First-principles data

CsO (Immm) by PBEsol (remark: without LO-TO splitting) -> highest-frequency Γ mode without LO–TO splitting 837 cm-1; vs observed: highest zone-centre phonon 742 cm⁻¹ (by Raman scattering)
tetragonal GdOBr (P4/nmm, no. 129), -1% biaxial strain in the (001) plane by PBE+D3(BJ) (remark: without LO-TO splitting) -> highest-frequency Γ mode without LO–TO splitting 511 cm-1
orthorhombic AuBiF4 (Cmmm, no. 65) by SevenNet-l3i5 (machine-learned potential) (remark: doubtful: it relaxed to a cell whose proportions differ from the given one's by over 8%; without LO-TO splitting) -> highest-frequency Γ mode without LO–TO splitting 465 cm-1
rhombohedral Hf2SiN4 (R3m, no. 160) by SevenNet-0 (machine-learned potential) (remark: doubtful: it relaxed to a cell whose proportions differ from the given one's by over 8%; without LO-TO splitting) -> highest-frequency Γ mode without LO–TO splitting 855 cm-1
trigonal ordered Ge0.875Si0.125 (P3m1, no. 156), -0.75% uniaxial strain along [11-20] by PBEsol (remark: without LO-TO splitting) -> highest-frequency Γ mode without LO–TO splitting 388 cm-1
monoclinic SiWO5 (Pm, no. 6) by PET-OMat-S (machine-learned potential) (remark: without LO-TO splitting) -> highest-frequency Γ mode without LO–TO splitting 987 cm-1
tetragonal In2GaSb3 (I-4m2, no. 119) by LDA (remark: without LO-TO splitting) -> highest-frequency Γ mode without LO–TO splitting 205 cm-1
MnRu2Ge (Fm-3m) by PET-OMat-S (machine-learned potential) (remark: not the ground state; without LO-TO splitting) -> highest-frequency Γ mode without LO–TO splitting 235 cm-1